First-principles data

[Stillinger-Weber (force field)] cadmium telluride, +1.2% biaxial strain parallel to (001): volume = 34.9 Å³ per atom; vs experiment: unstrained CdTe (F-43m): volume 34.01 Å³/atom (diffraction)
[PW91] lanthanum sulfide (P-3m1): volume = 27.2 Å³ per atom; vs experiment: La2S3 (Pnma): volume 25.78 Å³/atom (diffraction)
[PET-MAD-S 1.6 (machine-learned potential)] MgBe2N2 (P-3m1), +0.5% [0001] uniaxial strain: volume = 7.6 Å³ per atom; vs experiment: unstrained MgBe2N2 (P-3m1): volume 7.70 Å³/atom (diffraction)
[DFT-PBE] NiAs-type nickel(II) sulfide: volume = 13.4 Å³ per atom; vs experiment: volume 13.60 Å³/atom (diffraction)